DFT results

Within DFT-LDA, Br2Cl2MnZn (#12) is found to have a volume of 21.5 Å³/atom. Na2Hf3Cl8 (R-3m) was studied in GGA-PBE, where its volume equals 22.7 Å³/atom. As measured, In (I4/mmm) has a volume of 26.02 Å³/atom (diffraction). In (#221) was studied in GGA-PBEsol, where its volume equals 27.6 Å³/atom. Al2CaPb2 (#164) was studied in GGA-PBEsol, where its volume equals 26.8 Å³/atom. Within PBE+D3(BJ), Pt2SSe7Ti2 (#156) is found to have a volume of 20.4 Å³/atom. Al3BSb4 (#25) was studied in PET-MAD-S 1.6 (machine-learned potential), where its volume equals 26.2 Å³/atom. In experiments on CaCoO6Si2 (C2/c), the volume is 11.09 Å³/atom (diffraction). CaCoO6Si2 pyroxene was studied in rigid-ion Morse (force field), where its volume equals 11.3 Å³/atom. B8CrFe (#10) (+3% uniaxial strain along [100]) was studied in MACE-MPA-0 (machine-learned potential), where its volume equals 7.4 Å³/atom. Within GGA-PBE, L11 AgPt is found to have a volume of 16.4 Å³/atom. In experiments on O4TaY (P2/c), the volume is 12.21 Å³/atom (diffraction). Within SevenNet-0 (machine-learned potential), O4TaY (#115) is found to have a volume of 11.6 Å³/atom. HfO6Si2 (#21) (at 3 GPa) was studied in GGA-PBE, where its volume equals 16.6 Å³/atom. In the lab, unstrained BP (F-43m) shows a volume of 11.68 Å³/atom (diffraction). BP (#187) (-2% biaxial strain in the (0001) plane) was studied in rev-vdW-DF2, where its volume equals 15.3 Å³/atom. Experiment gives unstrained CCaO3 (Ama2) a volume of 12.22 Å³/atom (diffraction). vaterite CCaO3 (Ama2 model) (+1% biaxial strain in the (001) plane) was studied in PET-OMat-S (machine-learned potential), where its volume equals 12.9 Å³/atom. BaPbTiSnO6 (F-43m) (+2.4% uniaxial strain along [001]) was studied in PET-OMAD-S (machine-learned potential), where its volume equals 13.2 Å³/atom. Within GGA-PBE, Cu3MnNi4 (#139) is found to have a volume of 11.5 Å³/atom. In the lab, CuNi2Sn (Fm-3m) at ambient pressure shows a volume of 13.05 Å³/atom (diffraction). CuNi2Sn (#216) (at 4.5 GPa) was studied in DFT-LDA, where its volume equals 12.2 Å³/atom. In the lab, unstrained SeZn (P63mc) shows a volume of 22.39 Å³/atom (diffraction). Within GGA-PBE, wurtzite SeZn (+3% biaxial strain in the (0001) plane) is found to have a volume of 24.6 Å³/atom. Within GGA-PBE, Al2FeRu (#123) (at 2 GPa) is found to have a volume of 12.7 Å³/atom. GaInS2 (#187) was studied in MACE-MPA-0+D3(BJ) (machine-learned potential), where its volume equals 24.3 Å³/atom. Within GGA-PBEsol, CHf2In MAX phase is found to have a volume of 17.2 Å³/atom. Within MACE-MPA-0 (machine-learned potential), O8Si3Sn (#160) is found to have a volume of 19.8 Å³/atom. SnWO5 (Pm) (at 5 GPa) was studied in r²SCAN, where its volume equals 12.4 Å³/atom. Measurements on unstrained C (Fd-3m) find a volume of 5.67 Å³/atom (283 K, diffraction). C (#166) (+0.5% uniaxial strain along [1-100]) was studied in rev-vdW-DF2, where its volume equals 9.1 Å³/atom. Within MACE-MPA-0 (machine-learned potential), INi2P (#166) (remark: doubtful: it relaxed to a cell whose proportions differ from the given one's by over 8%) is found to have a volume of 18.3 Å³/atom.